- trigonal BaBePH (P3m1): PET-MAD-S 1.6 (machine-learned potential) incompressibility 61 GPa
- tetragonal Ti₄TaRu₃Al₂ (P4mm), (110) facet, d_slab = 8.5 Å: PBEsol calculated band gap 0.00 eV
- NbFe4B2 (Cmmm), (100) surface, 5.0 Å film: HSE12s calculated band gap 0.00 eV
- Co3NiSi8 (P4/mmm), Al substituting for Co (site 1 of 2), 1 in 12: r2SCAN unit-cell parameter a 3.786 Å, lattice parameter c 10.73 Å, average distance from the dopant site to its 8 nearest neighbors 2.487 Å, volume change per atom 1.910 %
- CuZn2P2O8 (P-1): HSE06 magnetic moment per atom 0.08 μB/atom
- trigonal Ta₃Nb₂VC₆ (P3m1), Ti_Ta center (site 2 of 3), 1/12 substitution: SG4 (remark: doubtful: it includes the strain energy of another functional's geometry) energy of substitution -0.80 eV
- monoclinic Ta₅WC₆ (C2/m), V_Ta (q = 0) center (site 2 of 3), 36-atom supercell, referenced to the pure elements: PBEsol (remark: doubtful) ΔE_f 3.64 eV
- fluorite-type PtSn₂ (Fm-3m), substitutional vanadium impurity at the tin site, 1/16 substitution: MACE-MPA-0 (machine-learned potential) energy of substitution 0.74 eV
- Ru2GeSi (P21), (001) surface, 4.8 Å film: HSE06 calculated band gap 0.00 eV; vs experimental value: bulk RuSi0.5Ge0.5 (alloy, P213): band gap = 0.2 eV (electrical transport)
- tetragonal YSc₄ (I4/m): LDA (remark: without LO-TO splitting) top zone-centre optical mode 194 1/cm
- trigonal VMo₂CrN₄ (P3m1), Ta_V center, 1/4 substitution: PBEsol DOS near E_F (about ±0.4 eV) 0.422 states/eV per atom, net magnetic moment of the simulation cell (spin only) 0.019 μ_B
- rhombohedral Ag₄Sn₂Se₅ (R-3m), (10-11) facet, d_slab = 3.6 Å: HSE06 (remark: doubtful: it includes the strain energy of another functional's geometry) surface formation energy 0.24 J m⁻²